Calculated properties

formula; space group; case; experiment; theory; remark; result
InGa2AlSb4; R3m, rhombohedral; under biaxial strain of -1.5% in the (0001) plane; -; PBEsol; -; "E_strained − E_unstrained 4.770 meV/atom; average of the two in-plane principal stresses (tension taken as positive) -1.673 GPa"
Rb2PtC2; P-3m1, trigonal; -; -; GW (G0W0@PBE); -; calculated VBM–CBM gap 1.56 eV
InGaAl4N6; Cm; -0.75% uniaxial strain along [100]; -; PET-MAD-S 1.6 (machine-learned potential); -; "E_strained − E_unstrained 0.574 meV/atom; uniaxial normal stress (compression negative) -2.129 GPa"
TaMo3S8; Imm2, orthorhombic; -; -; r²SCAN+D3(BJ); -; "unit-cell parameter a 3.214 Å; b 24.39 Å; lattice parameter c 5.569 Å; calculated density 5.517 g cm⁻³; mean nearest-neighbour distance 2.411 Å; distance from tantalum to the closest atom in its first coordination shell 2.430 Å"
TaVS5; I4mm, tetragonal; -; -; PBEsol; -; N(E) within ~0.2 eV of EF 0.578 states/eV per atom
CoCu; P3m1; +1.5% biaxial strain in the (0001) plane, other dimensions held; -; MEAM (force field); -; "E_strained − E_unstrained 6.556 meV/atom; average of the two in-plane principal stresses (tension taken as positive) 5.819 GPa"
LuTaO4; P2/c, monoclinic; -; -; LAK; doubtful: it includes the strain energy of another functional's geometry; ΔHf -3.69 eV per atom
Au4PbSnP4; Amm2, orthorhombic; -; -; PBE; -; ΔHf -0.15 eV per atom
HfAg5Sn2; Pmm2, orthorhombic; under biaxial strain of +1% in the (100) plane; -; PET-OMat-S (machine-learned potential); -; "E_strained − E_unstrained 1.519 meV/atom; average of the two in-plane principal stresses (tension taken as positive) 1.206 GPa"
K3ZnH5; I4/mcm; +1.5% biaxial strain in the (100) plane; -; PBEsol; -; "E_strained − E_unstrained 0.256 meV/atom; average of the two in-plane principal stresses (tension taken as positive) 0.568 GPa"
GeSi7C8; P3m1; -; -; PBE; -; ΔHf -0.18 eV per atom
Ga4Al2N5As; P3m1, trigonal; -; -; PBEsol; -; N(E) within ~0.4 eV of EF 0.102 states/eV per atom
SnSi3; Fmm2, orthorhombic; -; -; PBEsol; -; "unit-cell parameter a 4.016 Å; b 9.617 Å; lattice parameter c 10.17 Å; calculated density 3.433 g cm⁻³; mean nearest-neighbour distance 2.415 Å; distance from tin to the closest atom in its first coordination shell 2.549 Å"
RuCo3Si4; R3, rhombohedral; uniaxial strain ε = +0.5% along [1-100]; -; revPBE; -; "N(E) within ~0.2 eV of EF 0.571 states/eV per atom; spin polarization around the Fermi energy -47.31 %; largest on-site spin moment 0.278 μ_B"
Y2Pt2SiTe; R3m; -; -; PET-OMat-S (machine-learned potential); -; "single-crystal elastic constant C44 34.16 GPa; isotropic Poisson ratio (VRH) 0.338; isotropic aggregate VP 3.871 km/s; speed of sound (shear waves, polycrystal) 1.916 km/s; θD^el 224.7 K"
magnetite (Fe3O4); Fd-3m, cubic; under 8 GPa; Fe3O4 (Fd-3m) at ambient pressure: volume = 10.57 Å³/atom (diffraction); PBEsol; -; volume per atom 9.7 Å³/atom